Task: estimate the r2SCAN result for hafnium incorporated on the zirconium sublattice in Zr-Al compound ZrAl3 (C2/m, no. 12) (1 in 8).
Answer: lattice parameter a 5.651 Å, lattice constant b 5.652 Å, lattice parameter c 9.061 Å, avg. dopant–NN distance (12 neighbors) 2.893 Å and relative change in volume per atom -0.285 %

Measurements on CdS (P63mc) find a = 4.137, c = 6.716 Å (hexagonal) and a density of 4.8 g/cm³ (greenockite, specific gravity of mineral).
Q: What does PBEsol give for hexagonal CdS?
A: The lattice parameter a is 4.124 Å, the lattice parameter c is 6.710 Å, the density is 4.855 g/cm3, the avg. NN distance r_NN is 2.521 Å and the mean nearest-neighbour (NN) distance of sulfur for a coordination number of 4 is 2.522 Å.

Q: What does PBE give for Pt substituting for Fe (8-fold site) in Fe5Rh4Co (P4/m) (10% Pt)?
A: The lattice parameter a is 6.707 Å, the lattice parameter c is 2.975 Å, the avg. dopant–NN distance (8 neighbors) is 2.696 Å and the relative change in volume per atom is 1.688 %.

Task: estimate the r2SCAN result for iodine incorporated on the tellurium sublattice in potassium telluride (K2Te) (Fm-3m, no. 225) (1 in 8).
Answer: lattice parameter a 8.247 Å, avg. dopant–NN distance (8 neighbors) 3.714 Å and relative change in volume per atom 2.238 %

Q: What does PBE give for AlGaAsSb (Cm, no. 8)?
A: The lattice parameter a is 15.66 Å, the lattice constant b is 4.217 Å, the lattice parameter c is 7.305 Å, the density is 4.558 g/cm3, the avg. NN distance r_NN is 2.547 Å and the lattice angle β of the conventional cell is 117.6 deg.

Task: estimate the PBE result for scandium aluminum nitride (ScAlN2) (R-3m, no. 166).
Answer: lattice parameter a 3.057 Å, lattice parameter c 14.82 Å, density 4.149 g/cm3, avg. NN distance r_NN 2.128 Å and shortest interatomic distance 2.100 Å

Task: estimate the r2SCAN result for TlSe-type InTlS2.
Answer: lattice parameter a 7.902 Å, lattice parameter c 6.699 Å, density 6.087 g/cm3, avg. NN distance r_NN 2.711 Å and shortest interatomic distance 2.499 Å

Measurements on LiBeAs (P4/nmm) find a = 3.749, c = 6.219 Å (ZrSiS type, single crystal, X-ray diffraction).
Q: What does PBEsol give for LiBeAs (P4/nmm)?
A: The lattice parameter a is 3.728 Å and the lattice parameter c is 6.181 Å.

Task: estimate the PBEsol result for Zn substituting for Ag in BaIrAgIn2 (I4mm) (1 in 5).
Answer: lattice parameter a 4.542 Å, lattice parameter c 11.77 Å, avg. dopant–NN distance (5 neighbors) 2.834 Å and relative change in volume per atom -0.403 %

Q: What does r2SCAN give for hafnium zirconium nitride (HfZrN) (Pmn21, no. 31)?
A: The lattice parameter a is 3.271 Å, the lattice constant b is 5.450 Å and the lattice parameter c is 5.295 Å.

Task: estimate the PBEsol result for calcium incorporated on the yttrium sublattice in yttrium aluminum oxide (YAlO3) (Imma, no. 74) (1 in 8).
Answer: lattice parameter a 5.180 Å, lattice constant b 7.426 Å, lattice parameter c 5.253 Å, avg. dopant–NN distance (5 neighbors) 2.377 Å and relative change in volume per atom 0.042 %

Q: What does PBEsol give for nitrogen incorporated on the oxygen sublattice (next to 2 Co and 1 Ga) in sodium cobalt gallium oxide (Na2CoGaO4) (C2/m, no. 12) (1 in 16)?
A: The lattice parameter a is 10.64 Å, the lattice constant b is 2.940 Å, the lattice parameter c is 5.088 Å, the avg. dopant–NN distance (3 neighbors) is 1.892 Å and the relative change in volume per atom is 0.460 %.

Q: What does LDA give for rubidium palladium telluride (Rb2PdTe2) (Immm, no. 71)?
A: The lattice parameter a is 3.965 Å, the lattice constant b is 7.834 Å, the lattice parameter c is 10.43 Å, the density is 5.461 g/cm3, the avg. NN distance r_NN is 2.995 Å and the shortest interatomic distance is 2.610 Å.

Task: estimate the PBEsol result for oxygen incorporated on the nitrogen sublattice (site 2 of 4) in Si2GeN4 (P21/m, no. 11) (1 in 16).
Answer: lattice parameter a 7.758 Å, lattice constant b 2.978 Å, lattice parameter c 7.814 Å, avg. dopant–NN distance (3 neighbors) 1.819 Å and relative change in volume per atom 1.335 %

Task: estimate the PBE+D3(BJ) result for tellurium incorporated on the selenium sublattice (next to 2 Mo and 1 W) in niobium tungsten molybdenum selenide (NbW2MoSe8) (Pmm2, no. 25) (1 in 16).
Answer: lattice parameter a 3.330 Å, lattice constant b 12.72 Å, lattice parameter c 5.772 Å, avg. dopant–NN distance (3 neighbors) 2.706 Å and relative change in volume per atom 1.447 %

Q: What does PBEsol give for boron incorporated on the aluminum sublattice (next to 9 Al and 3 Cu) in Cu-Al compound CuAl3 (C2/m, no. 12) (1 in 27)?
A: The lattice parameter a is 4.956 Å, the lattice constant b is 2.805 Å, the lattice parameter c is 8.591 Å, the avg. dopant–NN distance (12 neighbors) is 2.702 Å and the relative change in volume per atom is -0.597 %.

As measured, InP (F-43m) has a density of 4.79 g/cm³ (theoretical density). As measured, InP (P63mc) has a = 4.142, c = 6.801 Å (nanostructure, X-ray diffraction).
Q: What does PBE give for wurtzite InP (P63mc)?
A: The lattice parameter a is 4.198 Å, the lattice parameter c is 6.888 Å, the density is 4.606 g/cm3, the avg. NN distance r_NN is 2.573 Å and the shortest interatomic distance is 2.573 Å.

Task: estimate the PBEsol result for oxygen incorporated on the nitrogen sublattice (next to 1 Ge and 2 Si) in GeSi5N8 (I-4, no. 82) (1 in 16).
Answer: lattice parameter a 6.513 Å, lattice parameter c 6.626 Å, avg. dopant–NN distance (3 neighbors) 1.884 Å and relative change in volume per atom 1.606 %

Q: What does PBE give for Si6CSn5 (Cm, no. 8)?
A: The lattice parameter a is 17.02 Å, the lattice constant b is 3.191 Å, the lattice parameter c is 9.872 Å, the density is 4.798 g/cm3, the avg. NN distance r_NN is 2.356 Å and the lattice angle β of the conventional cell is 92.71 deg.

Q: What does PBE give for Al5NP4 (Imm2)?
A: The lattice parameter a is 3.729 Å, the lattice constant b is 18.86 Å, the lattice parameter c is 5.219 Å, the density is 2.468 g/cm3, the avg. NN distance r_NN is 2.198 Å and the shortest interatomic distance is 1.933 Å.

Task: estimate the PBE result for chlorine incorporated on the sulfur sublattice in Hf2Si2SeS (P4mm, no. 99) (1 in 4).
Answer: lattice parameter a 3.546 Å, lattice parameter c 8.524 Å, avg. dopant–NN distance (4 neighbors) 2.744 Å and relative change in volume per atom 1.554 %

Q: What does PBE give for PbSiO3 (Pm-3m, no. 221)?
A: The lattice parameter a is 3.743 Å.

In experiments on Ni2V (Immm), a = 2.559, b = 3.549, c = 7.641 Å (diffraction, on the paper's own axes).
Q: What does PBEsol give for Pt2Mo-type Ni2V (Immm, no. 71)?
A: The lattice parameter a is 2.502 Å, the lattice constant b is 3.523 Å, the lattice parameter c is 7.519 Å, the density is 8.435 g/cm3, the avg. NN distance r_NN is 2.491 Å and the shortest interatomic distance is 2.488 Å.

Q: What does r2SCAN give for lead niobium oxide (PbNbO3) (Pm-3m, no. 221)?
A: The lattice parameter a is 4.058 Å, the density is 8.649 g/cm3, the avg. NN distance r_NN is 2.197 Å and the mean nearest-neighbour (NN) distance of niobium for a coordination number of 6 is 2.029 Å.